{"formula": "NaYC2O6", "sg": "C2", "case": "-1.6% uniaxial strain along [100]", "xc": "PBE", "mean atomic volume [Å³/atom]": 12.4}
{"formula": "ZrSiO4", "sg": "P21/c, No. 14", "xc": "PBEsol", "mean atomic volume [Å³/atom]": 10.0, "observed": "ZrSiO4 (I41/amd): volume = 10.90 Å³/atom (diffraction)"}
{"formula": "rhombohedral LaAlO3", "sg": "R-3c, No. 167", "case": "+2.25% uniaxial strain along [11-20]", "xc": "PBEsol", "CBM effective mass [mₑ]": 0.69}
{"formula": "Mo2C", "sg": "Pbcn, No. 60", "case": "+2% biaxial strain in the (001) plane", "xc": "PBEsol", "DOS within ~0.4 eV of EF [states/eV per atom]": 0.595, "total energy per atom referenced to zero strain [meV/atom]": 16.67, "average in-plane stress (tensile positive) [GPa]": 10.30}
{"formula": "Zr2Br5Cl3", "sg": "P1, No. 1", "case": "+1.2% biaxial strain in the (010) plane", "xc": "PBE0@PBE", "computed band-gap energy [eV]": 5.02}
{"formula": "Pb2GaTaN4", "sg": "P4mm, No. 99", "case": "at 6 GPa", "xc": "CHGNet 0.3.0 (machine-learned potential)", "mean atomic volume [Å³/atom]": 14.7}
{"formula": "Hf3TiO8", "sg": "P4/mmm, No. 123", "case": "on the lattice of Hf3ZrO8", "xc": "PBE", "average distance from each atom to its closest neighbor [Å]": 2.202, "mean bond length between the Ti site and its 8 nearest neighbours [Å]": 2.179}
{"formula": "Ge3Sn3N8", "sg": "Pm", "xc": "HSE06@PBE", "computed smallest valence-to-conduction band gap at the same k-point [eV]": 2.049}
{"formula": "NbSe2", "case": "freestanding sheet, +0.5% biaxial strain in its plane", "xc": "r²SCAN", "average distance from each atom to its closest neighbor [Å]": 2.610, "z_max − z_min of the atomic positions [Å]": 3.309, "minimum distance from Se to its nearest neighbors [Å]": 2.610, "maximum first-shell Se–neighbour separation r_max [Å]": 2.610}
{"formula": "ZrVN2", "sg": "Pmmn, No. 59", "xc": "PET-OMat-S (machine-learned potential)", "mean atomic volume [Å³/atom]": 10.6}
{"formula": "PdZnP4", "sg": "Pc, No. 7", "case": "-3% uniaxial strain along [001]", "xc": "HSE06@PBE", "computed band-gap energy [eV]": 0.85}
{"formula": "Zn2SeTe", "sg": "P3m1", "case": "at 4 GPa", "xc": "PBEsol", "mean atomic volume [Å³/atom]": 23.6}